First-principles data

With MACE-MPA-0 (machine-learned potential), we obtain for CoAuPb$_{4}$ (I422) a c$_{44}$ of 10.01 GPa. With GGA-PBE, we obtain for Cd$_{3}$Hg$_{2}$S$_{3}$Se$_{2}$ (R3m) a c$_{44}$ of 13.47 GPa, a Poisson's ratio (Voigt–Reuss–Hill average) of 0.355, an isotropic aggregate V$_{P}$ of 3.414 km/s, a transverse wave speed c$_{T}$ in a polycrystalline solid of 1.619 km/s and an elastic Debye temperature θ$_{D}$ of 178.9 K. With PW91, we obtain for Nb a c$_{44}$ of 10.76 GPa, a Poisson's ratio (Voigt–Reuss–Hill average) of 0.440, an isotropic aggregate V$_{P}$ of 4.910 km/s, a transverse wave speed c$_{T}$ in a polycrystalline solid of 1.613 km/s and an elastic Debye temperature θ$_{D}$ of 207.9 K. In experiments on it, the C44 is 28.7 GPa (bcc, 298 K), the Poisson's ratio is 0.38 (annealed), the longitudinal speed of sound is 4.986 km/s (298 K, quasi-isotropic), the transverse speed of sound is 2.076 km/s (298 K, quasi-isotropic) and the Debye temperature is 275 K (bcc, calorimetric, approximate). With PET-OMat-S (machine-learned potential), we obtain for tetragonal Cr1 Fe1 Pt2 (P4/mmm) a c$_{44}$ of 170.6 GPa, a max. Γ phonon freq. (computed cell) of 293.0 cm^-1, a Poisson's ratio (Voigt–Reuss–Hill average) of 0.172, an isotropic aggregate V$_{P}$ of 4.746 km/s, a transverse wave speed c$_{T}$ in a polycrystalline solid of 2.988 km/s and an elastic Debye temperature θ$_{D}$ of 413.1 K. Calculations on TiMo$_{3}$CN$_{3}$ (P3m1) with PET-OMAD-S (machine-learned potential) yield a c$_{44}$ of 200.0 GPa, a Poisson's ratio (Voigt–Reuss–Hill average) of 0.243, an isotropic aggregate V$_{P}$ of 8.399 km/s, a transverse wave speed c$_{T}$ in a polycrystalline solid of 4.891 km/s and an elastic Debye temperature θ$_{D}$ of 754.2 K. With PET-MAD-S 1.6 (machine-learned potential), we obtain for Mg$_{3}$Hg$_{2}$ZnTe$_{6}$ (P3m1) a c$_{44}$ of 9.24 GPa. With GFN1-xTB (tight binding), we obtain for InGa$_{5}$Sc$_{2}$N$_{8}$ (P$\bar{4}$2m) a c$_{44}$ of 41.27 GPa, a Poisson's ratio (Voigt–Reuss–Hill average) of 0.318, an isotropic aggregate V$_{P}$ of 5.109 km/s, a transverse wave speed c$_{T}$ in a polycrystalline solid of 2.637 km/s and an elastic Debye temperature θ$_{D}$ of 384.7 K. Calculations on Na2HfMoO6 (R3) with PET-OMAD-S (machine-learned potential) yield a c$_{44}$ of 50.55 GPa, a Poisson's ratio (Voigt–Reuss–Hill average) of 0.286, an isotropic aggregate V$_{P}$ of 5.966 km/s, a transverse wave speed c$_{T}$ in a polycrystalline solid of 3.265 km/s and an elastic Debye temperature θ$_{D}$ of 474.2 K. With PET-MAD-S 1.6 (machine-learned potential), we obtain for Sc$_{2}$PCl$_{3}$ (P4/mmm) a c$_{44}$ of 24.71 GPa. With GGA-PBEsol, we obtain for wurtzite InAs (P63mc) a c$_{44}$ of 20.85 GPa. Calculations on Bi2O2Se (I4/mmm) with MACE-MPA-0 (machine-learned potential) yield a c$_{44}$ of 4.06 GPa. Calculations on Cu$_{6}$Cr$_{2}$O$_{8}$BrCl (P4mm) with PET-OMat-S (machine-learned potential) yield a c$_{44}$ of 17.23 GPa, a Poisson's ratio (Voigt–Reuss–Hill average) of 0.413, an isotropic aggregate V$_{P}$ of 5.344 km/s, a transverse wave speed c$_{T}$ in a polycrystalline solid of 2.055 km/s and an elastic Debye temperature θ$_{D}$ of 298.3 K. With GGA-PBEsol, we obtain for beta-Sn$_{3}$N$_{4}$ (P6$_{3}$/m) a c$_{44}$ of 33.38 GPa. With SevenNet-0 (machine-learned potential), we obtain for BaTiCO (P3m1) (remark: doubtful: it relaxed to a cell whose proportions differ from the given one's by over 8%) a c$_{44}$ of 28.08 GPa, a Poisson's ratio (Voigt–Reuss–Hill average) of 0.369, an isotropic aggregate V$_{P}$ of 4.983 km/s, a transverse wave speed c$_{T}$ in a polycrystalline solid of 2.272 km/s and an elastic Debye temperature θ$_{D}$ of 288.1 K. Calculations on BaCoPdAs$_{2}$ (I$\bar{4}$m2) with MACE-MPA-0 (machine-learned potential) (remark: not the ground state) yield a c$_{44}$ of 27.50 GPa. With GGA-PBEsol, we obtain for Ru (Fm$\bar{3}$m) a c$_{44}$ of 263.1 GPa, a Poisson's ratio (Voigt–Reuss–Hill average) of 0.261, an isotropic aggregate V$_{P}$ of 6.953 km/s, a transverse wave speed c$_{T}$ in a polycrystalline solid of 3.952 km/s and an elastic Debye temperature θ$_{D}$ of 552.2 K. Measurements on Ru (A3, P63/mmc) find a Debye temperature of 580 K. Measurements on Ru (P63/mmc) find a longitudinal speed of sound of 6530 m/s. Measurements on Ru (hcp, P63/mmc) find a Poisson's ratio of 0.25 (298 K, annealed) and a transverse speed of sound of 3740 m/s, or 3.74 km/s. Calculations on CdZn$_{5}$S$_{3}$Se$_{3}$ (P3m1) with MACE-MPA-0 (machine-learned potential) yield a c$_{44}$ of 21.65 GPa. Calculations on Cs$_{2}$CdPbCl$_{6}$ (Fm$\bar{3}$m) with GGA-PBEsol yield a c$_{44}$ of 7.32 GPa, a Poisson's ratio (Voigt–Reuss–Hill average) of 0.331, an isotropic aggregate V$_{P}$ of 3.291 km/s, a transverse wave speed c$_{T}$ in a polycrystalline solid of 1.653 km/s and an elastic Debye temperature θ$_{D}$ of 174.5 K. Calculations on Na$_{2}$InAl (F$\bar{4}$3m) (in the unit cell of Na$_{2}$InGa) with GGA-PBEsol yield a c$_{44}$ of 24.10 GPa, a Poisson's ratio (Voigt–Reuss–Hill average) of 0.258, an isotropic aggregate V$_{P}$ of 3.973 km/s, a transverse wave speed c$_{T}$ in a polycrystalline solid of 2.269 km/s and an elastic Debye temperature θ$_{D}$ of 267.2 K. Calculations on Pb$_{2}$HfTiO$_{6}$ (Fm$\bar{3}$m) with GGA-PBEsol yield a c$_{44}$ of 58.06 GPa. With PET-OMat-S (machine-learned potential), we obtain for wurtzite GaN (P63mc) (on the lattice of AlN) a c$_{44}$ of 96.29 GPa, a Poisson's ratio (Voigt–Reuss–Hill average) of 0.313, an isotropic aggregate V$_{P}$ of 7.897 km/s, a transverse wave speed c$_{T}$ in a polycrystalline solid of 4.120 km/s and an elastic Debye temperature θ$_{D}$ of 624.1 K. When unstrained GaN (P63mc) is measured, the C44 is 105 GPa (298 K), the longitudinal speed of sound is 7.8 km/s (from the single-crystal elastic constants) and the transverse speed of sound is 4.44 km/s (from the single-crystal elastic constants). When unstrained GaN (wurtzite, P63mc) is measured, the Poisson's ratio is 0.23 and the Debye temperature is 636 K (0 K, from elastic constants, derived from measured elastic constants). With GGA-PBE, we obtain for AuPS$_{4}$ (I$\bar{4}$) a c$_{44}$ of 17.68 GPa, a Poisson's ratio (Voigt–Reuss–Hill average) of 0.281, an isotropic aggregate V$_{P}$ of 3.094 km/s, a transverse wave speed c$_{T}$ in a polycrystalline solid of 1.708 km/s and an elastic Debye temperature θ$_{D}$ of 196.5 K. With SevenNet-0+D3(BJ) (machine-learned potential), we obtain for Lu$_{2}$GaAlO$_{6}$ (R3) a c$_{44}$ of 79.69 GPa, a Poisson's ratio (Voigt–Reuss–Hill average) of 0.312, an isotropic aggregate V$_{P}$ of 6.083 km/s, a transverse wave speed c$_{T}$ in a polycrystalline solid of 3.179 km/s and an elastic Debye temperature θ$_{D}$ of 472.2 K. With PET-OMat-S (machine-learned potential), we obtain for MgSnN$_{2}$ (P3m1) (in the unit cell of MgGeN$_{2}$) a c$_{44}$ of 33.68 GPa, a Poisson's ratio (Voigt–Reuss–Hill average) of 0.393, an isotropic aggregate V$_{P}$ of 7.032 km/s, a transverse wave speed c$_{T}$ in a polycrystalline solid of 2.954 km/s and an elastic Debye temperature θ$_{D}$ of 430.5 K. Calculations on Mg2TiSiO6 (R3) with SevenNet-l3i5+D3(BJ) (machine-learned potential) yield a c$_{44}$ of 81.64 GPa, a Poisson's ratio (Voigt–Reuss–Hill average) of 0.287, an isotropic aggregate V$_{P}$ of 9.023 km/s, a transverse wave speed c$_{T}$ in a polycrystalline solid of 4.929 km/s and an elastic Debye temperature θ$_{D}$ of 770.8 K. Calculations on Pt (Fm-3m) with GGA-PBE yield a c$_{44}$ of 71.11 GPa. When it is measured, the C44 is 76.5 GPa (fcc). Calculations on LaSmCuO$_{4}$ (I4mm) with MACE-MPA-0 (machine-learned potential) yield a c$_{44}$ of 36.08 GPa, a Poisson's ratio (Voigt–Reuss–Hill average) of 0.312, an isotropic aggregate V$_{P}$ of 5.388 km/s, a transverse wave speed c$_{T}$ in a polycrystalline solid of 2.816 km/s and an elastic Debye temperature θ$_{D}$ of 389.2 K. Calculations on Ga$_{3}$PAs$_{2}$ (I$\bar{4}$m2) (in the unit cell of In$_{3}$PAs$_{2}$) with GFN1-xTB (tight binding) yield a c$_{44}$ of 26.21 GPa, a Poisson's ratio (Voigt–Reuss–Hill average) of 0.153, an isotropic aggregate V$_{P}$ of 3.876 km/s, a transverse wave speed c$_{T}$ in a polycrystalline solid of 2.480 km/s and an elastic Debye temperature θ$_{D}$ of 268.7 K. Calculations on Sn$_{2}$SSe (R$\bar{3}$m) with MACE-MPA-0 (machine-learned potential) yield a c$_{44}$ of 32.99 GPa, a Poisson's ratio (Voigt–Reuss–Hill average) of 0.330, an isotropic aggregate V$_{P}$ of 3.765 km/s, a transverse wave speed c$_{T}$ in a polycrystalline solid of 1.897 km/s and an elastic Debye temperature θ$_{D}$ of 212.5 K. With GGA-PBE, we obtain for Pd (Fm-3m) a c$_{44}$ of 63.71 GPa, a Poisson's ratio (Voigt–Reuss–Hill average) of 0.382, an isotropic aggregate V$_{P}$ of 4.425 km/s, a transverse wave speed c$_{T}$ in a polycrystalline solid of 1.937 km/s and an elastic Debye temperature θ$_{D}$ of 262.2 K. In experiments on it, the C44 is 71.73 GPa (cubic, single crystal, 300 K), the Poisson's ratio is 0.39 (296 K, annealed), the longitudinal speed of sound is 4.68 km/s, the transverse speed of sound is 2.005 km/s (cubic, 0 K) and the Debye temperature is 275 K (from elastic constants, elastic constants extrapolated to 0 K). Calculations on W with GGA-PBE yield a c$_{44}$ of 142.9 GPa, a Poisson's ratio (Voigt–Reuss–Hill average) of 0.292, an isotropic aggregate V$_{P}$ of 5.155 km/s, a transverse wave speed c$_{T}$ in a polycrystalline solid of 2.795 km/s and an elastic Debye temperature θ$_{D}$ of 367.3 K. Experiment gives it a C44 of 151 GPa (bcc, single crystal, 298 K), a Poisson's ratio of 0.284 (bcc), a longitudinal speed of sound of 5208 m/s (bcc, polycrystal), a transverse speed of sound of 2.89 km/s (ultrasonic) and a Debye temperature of 400 K (bcc). With MACE-MPA-0 (machine-learned potential), we obtain for Hf$_{2}$Mo$_{3}$N$_{5}$ (I4/mmm) a c$_{44}$ of 56.88 GPa, a Poisson's ratio (Voigt–Reuss–Hill average) of 0.355, an isotropic aggregate V$_{P}$ of 6.250 km/s, a transverse wave speed c$_{T}$ in a polycrystalline solid of 2.964 km/s and an elastic Debye temperature θ$_{D}$ of 445.3 K.